rhombohedral ScCa<sub>2</sub>BiO<sub>6</sub> (R3) | DFT-HSE06 | calculated smallest direct gap: 3.960 eV
Na4BaP2 (R-3m) | DD-r2SCANH | calculated smallest direct gap: 2.042 eV
tetragonal MgZn<sub>4</sub>S<sub>3</sub>Te<sub>2</sub> (I-4m2) | DFT-HSE06 | calculated smallest direct gap: 2.363 eV
triclinic AlPS<sub>2</sub>TeSe (P1) | SCAN | calculated smallest direct gap: 1.740 eV
orthorhombic Ga<sub>2</sub>AlNP<sub>2</sub> (Imm2), at 8 GPa | r2SCANh | calculated smallest direct gap: 1.353 eV
trigonal CaAg<sub>2</sub>Se<sub>2</sub> (P-3m1), on the lattice of SrAg2Se2 | DFT-PBEsol | calculated smallest direct gap: 0.391 eV
monoclinic La<sub>4</sub>Se<sub>3</sub>SCl<sub>4</sub> (Pm), -1.2% biaxial strain in the (001) plane | DFT-HSE06 | calculated smallest direct gap: 2.214 eV
tetragonal PbCdZn<sub>6</sub>Se<sub>8</sub> (P-42m) | DFT (LDA) | calculated smallest direct gap: 1.140 eV
trigonal KPtO<sub>6</sub>I (P312) | r2SCAN+D3(BJ) | calculated smallest direct gap: 2.642 eV
tetragonal Ba<sub>2</sub>InO<sub>3</sub>Br (P4/nmm), +2% biaxial strain in the (001) plane | SOGGA11-X | calculated smallest direct gap: 5.503 eV
cubic C (Fd-3m), +3.38% shear strain between [001] and [110] | GW (G₀W₀@HSE06) | calculated smallest direct gap: 7.226 eV; vs experiment: unstrained C (Fd-3m): smallest direct gap = 7.3 eV (ultraviolet reflectance with Kramers-Kronig analysis)
SeOF2 (Pca21), at 4 GPa | HSE06+D3(BJ) | calculated smallest direct gap: 5.100 eV
3R-AgGaO<sub>2</sub>, +2.25% shear strain between [1-100] and [11-20] | evGW@r2SCAN | calculated smallest direct gap: 3.769 eV; vs experiment: unstrained AgGaO2 (β, Pna21): band gap = 2.1 eV
InAlGa2P4 (Amm2), on the lattice of InAlGa2As4 | DFT-r2SCAN | calculated smallest direct gap: 1.205 eV
WZ AlAs | DFT-HSE06 | calculated smallest direct gap: 2.556 eV; vs experiment: AlAs (F-43m): smallest direct gap = 3.13 eV (Gamma-Gamma)
orthorhombic Na<sub>2</sub>PbI<sub>4</sub> (Cmmm) | DFT-HSE06 | calculated smallest direct gap: 3.787 eV
rhombohedral Ba<sub>2</sub>AuO<sub>2</sub>Cl (R-3m), +1% biaxial strain in the (11-20) plane | DFT-PBEsol | calculated smallest direct gap: 2.251 eV
β-PbF<sub>2</sub> | MN15-L | calculated smallest direct gap: 4.556 eV; vs experiment: band gap = 5.0 eV (cubic)
cubic YSeCl (F-43m), on the lattice of LaSeCl | DD-r2SCANH | calculated smallest direct gap: 3.957 eV | median energy of the optical transitions: 6.735 eV
trigonal AlB<sub>2</sub>P<sub>2</sub>Sb (P3m1) | DFT-HSE06 | calculated smallest direct gap: 1.327 eV
rhombohedral FrKBr<sub>2</sub> (R-3m) | DFT-HSE06 | calculated smallest direct gap: 5.073 eV
tetragonal MgAg<sub>2</sub>SnSe<sub>4</sub> (I-42m), +0.5% biaxial strain in the (100) plane | HSEsol | calculated smallest direct gap: 0.967 eV | energy relative to the unstrained cell: 0.162 meV/atom | mean in-plane stress, positive in tension: 0.197 GPa
rhombohedral ordered PbS<sub>0.6</sub>Se<sub>0.4</sub> (R-3m), -4.5% uniaxial strain along [0001], other dimensions held | CAM-B3LYP | calculated smallest direct gap: 2.994 eV | energy relative to the unstrained cell: 15.63 meV/atom | uniaxial stress, positive in tension: -3.969 GPa
rhombohedral ZrS<sub>2</sub> (R-3m) | rVV10 | calculated smallest direct gap: 1.485 eV